DFT results

Calculations on LaSn2 [Cmmm] with r2SCAN yield an electrical resistivity at 300 K of 37.7 μΩ·cm. With rev-vdW-DF2, we obtain for Cu3Sr2O5 [Cmmm, no. 65] a net magnetization of 0.00 μB per atom. With r2SCAN, we obtain for La3IrPt2Sn3 [P-62m] a net magnetization of 0.00 μB per atom. Calculations on TaSi [Cmcm, no. 63] with r2SCAN yield a calculated electronic band gap of 0.00 eV. With r2SCAN+rVV10, we obtain for ZnPbSrI6 [P1, no. 1] an E_form of -1.06 eV/atom. Calculations on RuScB2 [Pnma, no. 62] with r2SCAN yield a current spin polarisation (positive for majority spin) of 0.0 %, a lowest intraband plasma frequency over all polarization directions of 1.82 eV, a ħω_p (largest principal component) of 2.07 eV, a bulk resistivity times mean free path, ρ_0λ of 25.2 10⁻¹⁶ Ω m², a ρ_0λ along the optimal transport axis of 23.7 10⁻¹⁶ Ω m² and a ρλ along the worst axis of 28.9 10⁻¹⁶ Ω m². Calculations on SnTlF3 [P4/nmm, no. 129] with r2SCAN yield a clamped-ion dielectric permittivity ε(∞) of 3.68. With HSE06, we obtain for ordered W0.5Mo0.5Se2 [P-6m2, no. 187] a valence band complexity factor N_v*K* from HSE06 of 2.4, a valence-band DOS effective mass m_d* from HSE06 of 0.99 m_e, a smallest principal hole effective mass (HSE06) of 0.37 m_e, a min[E_VB1(k) − E_VB2(k)] for the top two valence bands near the VBM (HSE06) of 0.34 eV, an assured HSE06 complexity factor for holes of 2.4 and an assured valence-band density of states effective mass at the HSE06 level of 0.99 m_e. Calculations on Ag2PdNiSr4 [P-6m2, no. 187] with r2SCAN yield an E_form of -0.20 eV/atom. Calculations on SrYS2 [Fd-3m] with r2SCAN, from the optical spectrum yield an ω_p,intra of 4.17 eV. Calculations on CaCu [P63/mmc] with PBEsol yield a square-wire resistivity ρ (w = 8 nm, T = 300 K) of 21.4 μΩ·cm. With HSE06, we obtain for InYSb2O8 [P-31m, no. 162] an average volume per atom of 12.8 Å3/atom. Calculations on AgLi [I41/amd, no. 141] with optB86b-vdW yield an average volume per atom of 15.9 Å3/atom. In the lab, AgLi (Pm-3m) shows a volume of 15.90 Å³/atom (diffraction). With phonons at Γ and the response to a field (r2SCAN), we obtain for PdBeS2 [P42/mmc, no. 131] (temperature: 300, bands: hse06, carriers: holes, doping: 19) a zero-frequency dielectric constant ε(0) given to AMSET of 10.6 and an effective polar optical phonon energy of 39 meV. Calculations on ZnCu2Zr2 [P4/mbm, no. 127] with r2SCAN yield a net magnetization of 0.00 μB per atom. Calculations on KLa2CuTeS3 [Cmcm] with HSE06 yield a calculated lowest direct bandgap of 1.33 eV.